Calculated properties

Within DFT-PBE, 15R-ZnS (biaxial ε<sub>∥</sub> = -3%, (0001) plane) is found to have a volume per atom of 19 A^3/atom. In the lab, unstrained ZnS (15-layer polytype, R3m) shows a volume of 19.85 Å³/atom (diffraction). Within rigid-ion Morse (force field), Li<sub>2</sub>O [Fm-3m] (P = 6 GPa) is found to have a volume per atom of 8 A^3/atom. In the lab, Li2O (Fm-3m) at ambient pressure shows a volume of 8.22 Å³/atom (diffraction). MnFe2Ni3 [P4/mmm] was studied in rSCAN, where its density of states within about 0.2 eV of the Fermi energy equals 0.545 states/eV per atom, its spin polarization ratio near the Fermi energy equals -42.25 % and its maximum atom-resolved spin moment equals 3.414 Bohr magnetons. Within PET-MAD-S 1.6 (machine-learned potential), CuGaSTe [R3m] (remark: without LO-TO splitting) is found to have a highest phonon wavenumber at q = 0 (without LO–TO splitting) of 380 cm^-1. AlTaO<sub>4</sub> [Pnc2] was studied in hybrid DFT (HSE06), where its calculated bandgap energy equals 5.3 eV. Within PET-OMat-S (machine-learned potential), SnGeSb2Te5 [Cm] (-1% biaxial strain in the (010) plane) is found to have a volume per atom of 33 A^3/atom. Within GFN1-xTB (tight binding), Pd [Fm-3m] is found to have a G<sub>Hill</sub> of 8.16 GPa, a VRH Young's modulus of 24.04 GPa, a single-crystal elastic constant C11 of 151.6 GPa, a single-crystal elastic constant C12 of 149.2 GPa, a single-crystal elastic constant C44 of 21.65 GPa and a ν<sub>VRH</sub> of 0.473. In experiments on it, the shear modulus is 43.6 GPa (fcc, 298 K, annealed), the Young's modulus is 117 GPa (fcc), the C11 is 234.1 GPa (0 K, adiabatic), the C12 is 177.1 GPa (single crystal, 293 K, ultrasonic), the C44 is 71.7 GPa (at room temperature, on a single crystal) and the Poisson's ratio is 0.39 (polycrystal, 295 K). Within DFT-PBEsol, TiO<sub>2</sub> [P3<sub>1</sub>21] (in the unit cell of GeO<sub>2</sub>) is found to have a calculated lowest direct band-gap energy E<sub>dir</sub> of 3.727 eV. In the lab, unstrained TiO2 (anatase, I41/amd) shows a smallest direct gap of 3.98 eV (experiment quoted from earlier work). PtV<sub>2</sub>P<sub>2</sub>Br<sub>2</sub> [C2/m] (ε_[100] = +1%, uniaxial) was studied in DFT-PBE, where its maximum first-shell V–neighbour separation r<sub>max</sub> equals 2.376 Å and its average transverse strain equals -0.364 %. Within DFT-PBEsol, V2GeO [Cmmm] (at 4 GPa) is found to have a cell length a of 5.000 Å, a b-axis lattice constant of 7.314 Å, a unit cell dimension c of 2.596 Å, a density of 6.666 g cm⁻³, a nearest-neighbor distance averaged over all atoms of 2.105 Å and a smallest first-neighbour distance of germanium of 2.500 Å. Within DFT-PBEsol, HfZr<sub>2</sub>SiO<sub>8</sub> [C2/m] (ε_[100] = -3%, uniaxial) is found to have a maximum first-shell O–neighbour separation r<sub>max</sub> of 2.113 Å and an average transverse strain of 1.009 %. PbVO<sub>4</sub> [I4<sub>1</sub>/amd] was studied in DFT-PBE, where its density equals 6.086 g cm⁻³, its nearest-neighbor distance averaged over all atoms equals 1.842 Å, its cell length a equals 7.333 Å, its unit cell dimension c equals 6.538 Å and its avg. NN distance at the Pb site (8 neighbors) equals 2.469 Å. Within DFT-PBE, SnTiO<sub>2</sub>Te [Pmm2] (P = 5 GPa) is found to have a calculated bandgap energy of 0.0 eV. ordered HgS<sub>0.5</sub>Se<sub>0.5</sub> [P3m1] (biaxial ε<sub>∥</sub> = -0.75%, (0001) plane) was studied in PET-OMat-S (machine-learned potential), where its lowest zone-centre optic mode frequency (negative when imaginary) equals 23.72 cm^-1. Within DFT (r2SCAN), In<sub>4</sub>Ga<sub>3</sub>As<sub>3</sub>Sb<sub>4</sub> [Cm] (P = 1.5 GPa) is found to have a volume per atom of 29 A^3/atom. Pb<sub>4</sub>GeSeTe<sub>4</sub> [R3m] was studied in rSCAN, where its calculated lowest direct band-gap energy E<sub>dir</sub> equals 0.646 eV. CuNiSeTe [Pmm2] was studied in rev-vdW-DF2, where its volume per atom equals 20 A^3/atom. A 2D slab of AgBiPCl (in-plane ε<sub>xx</sub> = ε<sub>yy</sub> = +1%) was studied in DFT (LDA) (remark: without LO-TO splitting), where its highest phonon wavenumber at q = 0 (without LO–TO splitting) equals 296 cm^-1. Within r2SCAN+D3(BJ), GaS [P63/mmc] (started as wurtzite) is found to have a density of states within about 0.2 eV of the Fermi energy of 0.330 states/eV per atom, an avg. Fermi velocity v<sub>F</sub> of 7.022 10⁵ m/s and a total energy with respect to the P-6m2 structure of 411.1 meV per atom. Within BLYP, CdMn2SnO6 [R3] is found to have a volume per atom of 12 A^3/atom. tetragonal NaPPdSe4 [I4/mcm, tetragonal] (-1% biaxial strain in the (100) plane) was studied in DFT-PBEsol, where its volume per atom equals 26 A^3/atom. Within DFT-PBE, BaCdAsF [P4/nmm] (remark: doubtful: it includes the strain energy of another functional's geometry) is found to have a heat of formation of -2.0 eV atom⁻¹. Within MS2, hexagonal Li<sub>3</sub>Sb [P6<sub>3</sub>/mmc] (in the unit cell of Li<sub>3</sub>Bi) is found to have a calculated bandgap energy of 0.8 eV. Measurements on Li3Sb (hexagonal, P63/mmc) find a band gap of 1.0 eV (n-type photocathode). Ta<sub>5</sub>TiC<sub>6</sub> [Cmmm] was studied in MACE-MPA-0 (machine-learned potential), where its lowest zone-centre optic mode frequency (negative when imaginary) equals 120.1 cm^-1. IrNi<sub>3</sub>Ge<sub>2</sub>Si<sub>2</sub> [Pm] (P = 3 GPa) was studied in DFT (LDA), where its volume per atom equals 13 A^3/atom. Cs2AgSbCl6 double perovskite [Fm-3m] (+3% biaxial strain in the (001) plane) was studied in DFT-PBEsol, where its average ε<sub>∞</sub> equals 4.632, its polarization-averaged long-wavelength refractive index equals 2.152 and its optical birefringence (extraordinary minus ordinary) equals 0.093. Within DFT-PBE, B2 RhAl [Pm-3m] (P = 6 GPa) is found to have a volume per atom of 13 A^3/atom. ordered Cd<sub>0.25</sub>Hg<sub>0.75</sub>Se<sub>0.5</sub>Te<sub>0.5</sub> [Pm] (biaxial ε<sub>∥</sub> = -3.6%, (001) plane) was studied in DFT-PBEsol, where its maximum first-shell Te–neighbour separation r<sub>max</sub> equals 2.818 Å and its ε<sub>zz</sub> (z normal to the (001) plane) equals 3.232 %. SrHfCu<sub>8</sub>Ge<sub>2</sub> [Cmmm] (biaxial ε<sub>∥</sub> = -2.4%, (010) plane) was studied in PET-OMAD-S (machine-learned potential), where its volume per atom equals 14 A^3/atom. A 2D slab of HfS<sub>2</sub> was studied in HSEsol, where its calculated bandgap energy equals 2.1 eV. Th<sub>2</sub>Sn<sub>3</sub>Bi<sub>3</sub> [R-3m] (ε_[0001] = -3%, uniaxial) was studied in PET-OMat-S (machine-learned potential), where its volume per atom equals 29 A^3/atom. ordered Hf<sub>0.5</sub>Zr<sub>0.5</sub>GeSe<sub>4</sub> [P2] was studied in DFT-PBE, where its harmonic average of the effective mass of holes over crystal directions equals 1.568 m₀.